As measured, unstrained Li2PdO2 (Immm) has a volume of 10.41 Å³/atom (diffraction). At the PBE level, Li<sub>2</sub>PdO<sub>2</sub> (space group Immm, no. 71) (-0.75% uniaxial strain parallel to [010]) shows an atomic volume of 10.8 A^3/atom.
Measurements on ZrB2 (P6/mmm) find a volume of 10.18 Å³/atom (diffraction). According to PBEsol, AlB2-type zirconium boride has an atomic volume of 10.1 A^3/atom.
At the PBE level, AuAl<sub>3</sub> (space group P6<sub>3</sub>/mmc, no. 194) shows an atomic volume of 18.1 A^3/atom.
As measured, unstrained Li (Fm-3m) has a volume of 21.35 Å³/atom (diffraction). At the SevenNet-l3i5 (machine-learned potential) level, face-centered cubic metallic lithium (+2.4% (110) biaxial strain) shows an atomic volume of 20.7 A^3/atom.
According to PBEsol, BaSr3Te4 (space group Pm-3m) has an atomic volume of 37.7 A^3/atom.
Measurements on CaF2 (Fm-3m) at ambient pressure find a volume of 13.50 Å³/atom (100 K, diffraction). According to PBEsol, fluorite calcium difluoride (at 4 GPa) has an atomic volume of 12.7 A^3/atom.
According to PBE, Sc2C (space group P-3m1) has an atomic volume of 18.1 A^3/atom.
Measurements on unstrained BeSO4 (I-4) find a volume of 11.59 Å³/atom (diffraction). According to SevenNet-l3i5 (machine-learned potential), alpha-beryllium sulphate (+2% (001) biaxial strain) has an atomic volume of 12.8 A^3/atom.
Experimentally, AlAs (F-43m) has a volume of 22.67 Å³/atom (diffraction). At the revPBE+D3(BJ) level, zinc-blende AlAs (space group F-43m) shows an atomic volume of 22.7 A^3/atom.
As measured, AlCu (C2/m) has a volume of 14.03 Å³/atom (diffraction). At the MACE-MPA-0 (machine-learned potential) level, AlCu (space group P3m1, no. 156) shows an atomic volume of 13.8 A^3/atom.
Experiment gives unstrained CdS (F-43m) a volume of 24.81 Å³/atom (diffraction). According to PET-OMat-S+D3(BJ) (machine-learned potential), zinc-blende CdS (space group F-43m) (+1.2% uniaxial strain along [111]) has an atomic volume of 25.3 A^3/atom.
Experimentally, unstrained GaN (P63mc) has a volume of 11.52 Å³/atom (diffraction). According to PET-OMat-S (machine-learned potential), wurtzite GaN (space group P63mc) (-1.6% biaxial strain in the (11-20) plane) has an atomic volume of 11.5 A^3/atom.
Experiment gives CaS (Fm-3m) a volume of 23.03 Å³/atom (diffraction). At the PBE level, rocksalt calcium sulphide (space group Fm-3m, no. 225) shows an atomic volume of 23.3 A^3/atom.
When Na2Te (Fm-3m) at ambient pressure is measured, the volume is 32.42 Å³/atom (diffraction). At the PBEsol level, Na2Te (space group Fm-3m) (at 2 GPa) shows an atomic volume of 29.3 A^3/atom.
Experiment gives unstrained PdCu (Pm-3m) a volume of 13.34 Å³/atom (diffraction). According to r2SCAN, B2 PdCu (space group Pm-3m) (+1.5% biaxial strain in the (110) plane) has an atomic volume of 13.4 A^3/atom.
In experiments on Ti3Al (P63/mmc), the volume is 16.72 Å³/atom (300 K, diffraction). At the LDA level, D019 trititanium aluminide shows an atomic volume of 15.6 A^3/atom.
In the lab, unstrained TaB2 (P6/mmm) shows a volume of 8.93 Å³/atom (diffraction). At the PBEsol level, AlB2-type TaB2 (space group P6/mmm) (-2.4% uniaxial strain along [11-20]) shows an atomic volume of 8.9 A^3/atom.
According to r2SCAN, VMoN2 (space group P-6m2) has an atomic volume of 9.3 A^3/atom.
In the lab, PtGa2 (Fm-3m) shows a volume of 17.21 Å³/atom (diffraction). According to PET-OMAD-S (machine-learned potential), fluorite-type PtGa<sub>2</sub> (space group Fm-3m, no. 225) has an atomic volume of 17.3 A^3/atom.
According to LDA, AlB<sub>2</sub>N<sub>2</sub>P (space group I-4m2, no. 119) has an atomic volume of 9.1 A^3/atom.
According to PBEsol, B2AsBi (space group P-4m2) has an atomic volume of 16.7 A^3/atom.
As measured, unstrained TaAl3 (I4/mmm) has a volume of 15.75 Å³/atom (293 K, diffraction). At the PBEsol level, D022 TaAl3 (space group I4/mmm) (-1.2% biaxial strain in the (110) plane) shows an atomic volume of 15.3 A^3/atom.
As measured, Al (Fm-3m) at ambient pressure has a volume of 16.60 Å³/atom (diffraction). According to PBEsol, face-centered cubic aluminium (at 6 GPa) has an atomic volume of 15.2 A^3/atom.
Experimentally, InTe (Fm-3m) at ambient pressure has a volume of 29.22 Å³/atom (diffraction). At the PW91 level, indium(II) telluride (InTe) (space group Fm-3m, no. 225) (at 4 GPa) shows an atomic volume of 28.5 A^3/atom.
According to PBEsol, ordered LiZnAs<sub>0.75</sub>P<sub>0.25</sub> (space group P-43m, no. 215) has an atomic volume of 16.5 A^3/atom.
According to LDA, half-Heusler lithium zinc arsenide has an atomic volume of 16.3 A^3/atom.
As measured, KNaTe (Pnma) has a volume of 33.78 Å³/atom (diffraction). According to PBEsol, KNaTe (space group P4/nmm, no. 129) has an atomic volume of 33.9 A^3/atom.
In experiments on unstrained ZnO (P63mc), the volume is 11.90 Å³/atom (298 K, diffraction). According to LDA, ZnO (space group F-43m) (-1.2% uniaxial strain along [110]) has an atomic volume of 11.5 A^3/atom.
At the PET-OMAD-S (machine-learned potential) level, InAl2SbAs2 (space group I-4m2) shows an atomic volume of 26.6 A^3/atom.
In experiments on CsI (Pm-3m), the volume is 47.62 Å³/atom (diffraction). According to PET-OMAD-S (machine-learned potential), CsCl-type caesium iodide has an atomic volume of 45.6 A^3/atom.
Experimentally, Ca3NSb (Pm-3m) has a volume of 22.87 Å³/atom (diffraction). According to RPBE, Ca<sub>3</sub>NSb (space group Pm-3m, no. 221) has an atomic volume of 23.9 A^3/atom.
According to PET-OMat-S (machine-learned potential), HfNbC<sub>2</sub> (space group P4/mmm, no. 123) has an atomic volume of 11.9 A^3/atom.